First-principles data

hexagonal MoN<sub>2</sub>Ti (space group P-6m2) by r²SCAN => V/N 9.8 Å3/atom
rhombohedral GaMgO<sub>4</sub>Sc (space group R3m), uniaxial [0001] strain of +4.5% by optB86b-vdW => V/N 11.6 Å3/atom
double perovskite barium magnesium tungstate, under biaxial strain of -0.8% in the (001) plane by GGA-PBEsol => V/N 13.0 Å3/atom [lab value: unstrained Ba2MgWO6 (Fm-3m): volume = 13.32 Å³/atom (diffraction)]
orthorhombic HfO<sub>5</sub>W (space group Pmn2<sub>1</sub>), under 5 GPa pressure by PET-MAD-S 1.6 (machine-learned potential) => V/N 13.8 Å3/atom
γ-CuI (space group F-43m), at 2 GPa by PET-OMAD-S+D3(BJ) (machine-learned potential) => V/N 24.5 Å3/atom [lab value: CuI (F-43m) at ambient pressure: volume = 29.08 Å³/atom (diffraction)]
HgZnSe2 (space group R3m) by optB86b-vdW => V/N 26.3 Å3/atom
rhombohedral PbS<sub>2</sub>Zn (space group R-3m) by GGA-PBEsol => V/N 20.4 Å3/atom
monoclinic ordered Ge<sub>0.3125</sub>Si<sub>0.6875</sub> (space group Pm), under biaxial strain of -0.5% in the (001) plane by MACE-MPA-0 (machine-learned potential) => V/N 21.1 Å3/atom
orthorhombic C<sub>2</sub>N<sub>3</sub>Nb<sub>5</sub> (space group Immm), under biaxial strain of +2.4% in the (001) plane by GGA-PBE => V/N 11.3 Å3/atom
orthorhombic FeOF (iron oxyfluoride) (space group Pmn2<sub>1</sub>), under biaxial strain of -2.4% in the (001) plane by r²SCAN => V/N 10.7 Å3/atom
orthorhombic Cd<sub>2</sub>MgO<sub>6</sub>Zn<sub>3</sub> (space group C222), under biaxial strain of -0.5% in the (010) plane by PET-MAD-S 1.6 (machine-learned potential) => V/N 13.1 Å3/atom
tetragonal Ba<sub>2</sub>O<sub>6</sub>TiZr (space group P4/mmm), under biaxial strain of -2% in the (110) plane by GGA-PBEsol => V/N 13.2 Å3/atom